Task: estimate the r2SCAN result for lanthanum scandium oxide (LaScO₃) (P3m1, No. 156).
Answer: electron effective mass 1.03 m0

Task: estimate the PBEsol result for a 2D sheet of HfSn₂S₅Se (under an in-plane biaxial strain of +2.4%).
Answer: calculated minimum direct band gap 0.878 eV

Q: What does PET-OMAD-S (machine-learned potential) give for BeCdNCl (P3m1) (at 10 GPa)?
A: The volume is 14.8 Å^3/atom.

Q: What does PBE+D3(BJ) give for W₂Se₃Te (P6̄m2, No. 187) (P3m1 ordered phase, 15% dissimilar pairs)?
A: The hole effective mass (harmonic mean over directions) is 0.602 m0, the G_Hill is 44.27 GPa, the E_VRH is 105.1 GPa, the highest Γ-point phonon frequency of the simulation cell is 300.6 cm-1, the E − E(P3̄m1 order, 20% unlike pairs) is -0.288 meV per atom and the Poisson's ratio from the Hill-averaged bulk and shear moduli is 0.187.

Task: estimate the r2SCAN result for Zr2Mo2C3Si (P63mc) (-1% uniaxial strain along [0001]).
Answer: electronic DOS in a window of about ±0.4 eV centered on the Fermi energy 0.354 states/eV per atom, strain energy 1.205 meV per atom and applied uniaxial stress (σ > 0 for tension) -2.799 GPa

Q: What does PBEsol give for Sr2IrO4 (I4/mmm)?
A: The volume is 13.7 Å^3/atom.
When Sr2IrO4 (I41/acd) is measured, the volume is 13.89 Å³/atom (diffraction).

Q: What does MACE-MPA-0+D3(BJ) (machine-learned potential) give for Mg₃ZnO₄ (P4/mmm, No. 123) (pressure: 5 GPa)?
A: The lowest ω_opt(Γ) (< 0 if imaginary) is 140.1 cm-1.

Q: What does PBE give for ScGaO₃ (C2/m, No. 12) (in the unit cell of LuGaO₃)?
A: The calculated minimum direct band gap is 2.953 eV.

Task: estimate the LDA result for SnSi3O8 (C2).
Answer: volume 14.4 Å^3/atom

Q: What does PET-OMat-S (machine-learned potential) give for Cr₂Nb₂C₃ (I4/mmm, No. 139)?
A: The volume is 11.2 Å^3/atom.

Q: What does GFN1-xTB (tight binding) give for 27R-carborundum (uniaxial [11̄00] strain of -0.8%)?
A: The hole effective mass (harmonic mean over directions) is 0.930 m0.
Experimentally, unstrained SiC (alpha, wurtzite, P63mc) has a hole mass of 1 m_e (300 K).

Q: What does HSE06@PBE give for NaPSeTe (P3m1, No. 156) (pressure: 1.5 GPa)?
A: The calculated band-gap energy is 0.25 eV.

Task: estimate the rVV10 result for Sn₂SSe (Amm2, No. 38) (pressure: 0.5 GPa).
Answer: cell parameter a 4.253 angstrom, unit-cell parameter b 4.229 angstrom, c-axis length 11.78 angstrom, volumetric mass density 5.465 g/cm3, average nearest-neighbor distance ⟨dNN⟩ 2.693 angstrom and shortest bond length from Sn to its first coordination sphere 2.623 angstrom

Q: What does PBEsol give for Ag₂HgSn (F4̄3m, No. 216)?
A: The electronic DOS in a window of about ±0.2 eV centered on the Fermi energy is 0.405 states/eV per atom and the average vF is 9.997 10⁵ m/s.

Task: estimate the MACE-MPA-0 (machine-learned potential) result for metallic silver (Ag) (Fm3̄m, No. 225).
Answer: volume 18.0 Å^3/atom
Experimentally, it has a volume of 17.05 Å³/atom (293 K, diffraction).

Q: What does SevenNet-0 (machine-learned potential) give for tetragonal NbRu (uniaxial [110] strain of +0.5%) (remark: without LO-TO splitting)?
A: The highest-frequency Γ mode without LO–TO splitting is 51 cm-1.

Task: estimate the revPBE result for MgZnSSe (P3m1) (+2% biaxial strain in the (0001) plane).
Answer: calculated minimum direct band gap 1.737 eV

Q: What does r2SCAN give for Sc₄Mn₇Al (P3̄m1, No. 164)?
A: The calculated band-gap energy is 0.00 eV.

Task: estimate the RPBE result for Pb₂HfTiO₆ (I4mm, No. 107) (biaxial ε∥ = +2%, (100) plane).
Answer: hole effective mass (harmonic mean over directions) 0.554 m0

Task: estimate the vdW-DF2 result for WNb3Se7Te (P3m1) (+1.5% biaxial strain in the (0001) plane) (remark: doubtful).
Answer: electronic DOS in a window of about ±0.4 eV centered on the Fermi energy 0.594 states/eV per atom

Task: estimate the PBE result for MnFe₂Ni₃ (Pmmm, No. 47).
Answer: net spin moment 1.39 μB per atom

Task: estimate the PBEsol result for CrPt2CoO4 (P-1) (+0.8% biaxial strain in the (010) plane).
Answer: net spin moment 0.00 μB per atom

Q: What does PET-MAD-S 1.6 (machine-learned potential) give for WMoN₂ (Pmm2, No. 25)?
A: The G_Hill is 117.7 GPa and the E_VRH is 313.4 GPa.

Task: estimate the SevenNet-l3i5 (machine-learned potential) result for potassium trifluorocobaltate(II) (KCoF₃) (P4/mmm, No. 123).
Answer: volume 13.7 Å^3/atom
In the lab, KCoF3 (Pm-3m) shows a volume of 13.49 Å³/atom (diffraction).

Q: What does PBE give for Cd₂Zn₂Se₃Te (Pmm2, No. 25) ([001]–[010] shear strain: +2.4%)?
A: The average nearest-neighbor distance ⟨dNN⟩ is 2.566 angstrom, the shortest bond length from Te to its first coordination sphere is 2.662 angstrom and the longest Te bond length in the first coordination shell is 2.815 angstrom.

Q: What does LDA give for CaGaN (P4/nmm, No. 129) (biaxial ε∥ = +1.6%, (001) plane)?
A: The electronic DOS in a window of about ±0.2 eV centered on the Fermi energy is 0.141 states/eV per atom, the strain energy is 4.340 meV per atom and the avg. in-plane stress (+ = tension) is 2.804 GPa.

Q: What does PBEsol give for GePb₆C (Pm, No. 6)?
A: The volume is 27.6 Å^3/atom.

Task: estimate the PBEsol result for NaLaHf2O6 (Amm2).
Answer: volumetric mass density 7.569 g/cm3, average nearest-neighbor distance ⟨dNN⟩ 2.130 angstrom, cell parameter a 8.206 angstrom, unit-cell parameter b 5.709 angstrom, c-axis length 5.758 angstrom and ⟨d⟩ from the Hf site to its 6 NNs 2.050 angstrom

Task: estimate the rev-vdW-DF2 result for Ag₂PbSbI (P3m1, No. 156).
Answer: second-order elastic constant C13 26.78 GPa, second-order elastic constant C33 44.19 GPa, second-order elastic constant C44 3.66 GPa and Poisson's ratio from the Hill-averaged bulk and shear moduli 0.407

Task: estimate the PBEsol result for BaPbRu₂O₆ (I4̄2m, No. 121).
Answer: net spin moment 0.36 μB per atom

Q: What does PBE give for CoAg2Cu (R3m) (-3% uniaxial strain along [0001], other dimensions held)?
A: The average nearest-neighbor distance ⟨dNN⟩ is 2.596 angstrom, the shortest bond length from Cu to its first coordination sphere is 2.483 angstrom and the longest Cu bond length in the first coordination shell is 2.756 angstrom.

Q: What does PBE give for beta-AgMgSb (P4/nmm, No. 129)?
A: The calculated band-gap energy is 0.00 eV.
Experimentally, AgMgSb (I-4c2) has a band gap of 0.16 eV (estimate from experiment).